Calculated properties

With SevenNet-0 (machine-learned potential), we obtain for bilayer calcium ruthenate (Ca₃Ru₂O₇) (space group I4/mmm) a volume per atom of 12.7 A^3/atom.
With PET-OMat-S+D3(BJ) (machine-learned potential), we obtain for GeSi₄C₅ (space group I4̄m2) (+2.4% [110] uniaxial strain) a volume per atom of 10.7 A^3/atom.
Measurements on CuInO2 (R-3m) find a volume of 13.60 Å³/atom (diffraction). With r²SCAN, we obtain for delafossite copper indium oxide (space group R3̄m) a volume per atom of 13.8 A^3/atom.
Calculations on IrPtCo₂Cu₂ (space group P3m1) (+0.5% [0001] uniaxial strain) with SevenNet-l3i5 (machine-learned potential) yield a volume per atom of 12.8 A^3/atom.
With PET-OMAD-S (machine-learned potential), we obtain for In₂CS (space group P3m1) a volume per atom of 20.6 A^3/atom.
When AlSb (F-43m) is measured, the volume is 28.86 Å³/atom (diffraction). Calculations on wurtzite aluminum antimonide (space group P6₃mc) with GGA-PBE yield a volume per atom of 30.0 A^3/atom.
Calculations on AgInSn (space group P3m1) with GGA-PBE yield a volume per atom of 24.0 A^3/atom.
With GGA-PBEsol, we obtain for Cu₂PbGeS₄ (space group I4̄) (under biaxial strain of +1.2% in the (001) plane) a volume per atom of 21.3 A^3/atom.
With r²SCAN+D3(BJ), we obtain for WMo₃S₆Se₂ (space group Pm) a volume per atom of 18.5 A^3/atom.
Calculations on LuAlZrO₅ (space group Amm2) (pressurized to 6 GPa) with AM05 yield a volume per atom of 12.7 A^3/atom.
Experimentally, MoO3 (Pnma) has a volume of 12.68 Å³/atom (293 K, diffraction). With PBE+D3(BJ), we obtain for molybdic oxide (MoO₃) (space group Ama2) a volume per atom of 15.5 A^3/atom.
With MACE-MPA-0 (machine-learned potential), we obtain for CoNi₃Si₈ (space group Cmmm) (under biaxial strain of +3% in the (001) plane) a volume per atom of 13.7 A^3/atom.
Calculations on Hf₅ZrN₆ (space group C2/m) (under biaxial strain of -1% in the (001) plane) with PET-OMAD-S (machine-learned potential) yield a volume per atom of 11.3 A^3/atom.
In experiments on AuMg (Pm-3m), the volume is 17.31 Å³/atom (diffraction). With PET-OMat-S (machine-learned potential), we obtain for B2 AuMg (space group Pm3̄m) a volume per atom of 18.0 A^3/atom.
With PET-OMat-S (machine-learned potential), we obtain for VNbS₄ (space group P2/m) a volume per atom of 18.5 A^3/atom.
Calculations on CdMgSSe (space group P3m1) (under biaxial strain of +0.5% in the (112̄0) plane) with GGA-PBE yield a volume per atom of 26.5 A^3/atom.
In experiments on unstrained Si2N2O (Cmc21), the volume is 11.82 Å³/atom (diffraction). With GGA-PBE, we obtain for sinoite (disilicon dinitride oxide) (under biaxial strain of +1.5% in the (010) plane) a volume per atom of 12.5 A^3/atom.
With PET-MAD-S 1.6 (machine-learned potential), we obtain for Sc5AlN6 (space group C2/m) a volume per atom of 10.8 A^3/atom.
Calculations on Ga4Se3S (space group P3m1) with LDA yield a volume per atom of 22.7 A^3/atom.
Calculations on LaScAl₂O₆ (space group P4/mmm) with GGA-PBE yield a volume per atom of 10.4 A^3/atom.
With GGA-PBEsol, we obtain for dinickel germanide (Ni₂Ge) (space group Pnma) (under biaxial strain of -0.75% in the (001) plane) a volume per atom of 11.5 A^3/atom.
With SevenNet-l3i5 (machine-learned potential), we obtain for AuHgPb₈ (space group C222) a volume per atom of 30.6 A^3/atom.
Calculations on Ga₃PAsSb (space group Imm2) with r²SCAN+rVV10 yield a volume per atom of 23.5 A^3/atom.
Calculations on LaV₅P₃ (space group Cmcm) with GGA-PBE yield a volume per atom of 15.6 A^3/atom.
Calculations on CaMnSSe (space group Cm) (-1.6% [100] uniaxial strain) with GGA-PBEsol yield a volume per atom of 20.4 A^3/atom.
With GGA-PBEsol, we obtain for MoRuN2 (space group P3m1) (at 10 GPa) a volume per atom of 9.6 A^3/atom.
With GGA-PBEsol, we obtain for PbSrTi₂O₆ (space group P4/mmm) a volume per atom of 12.0 A^3/atom.
With rev-vdW-DF2, we obtain for PdSeS (space group Pca2₁) a volume per atom of 20.2 A^3/atom.
With GGA-PBEsol, we obtain for Cd₃Hg₃S₄Se₂ (space group Cm) (-0.8% [100] uniaxial strain) a volume per atom of 26.2 A^3/atom.
Calculations on CuNi₃ (space group Pm3̄m) (pressurized to 2 GPa) with r²SCAN yield a volume per atom of 10.6 A^3/atom.
Calculations on Ga₆SbBi₅ (space group Cm) (-1.5% [010] uniaxial strain) with BLYP yield a volume per atom of 35.4 A^3/atom.
With SevenNet-l3i5 (machine-learned potential), we obtain for PZT 50/50 (Pb₂ZrTiO₆) (space group P4mm) a volume per atom of 14.4 A^3/atom.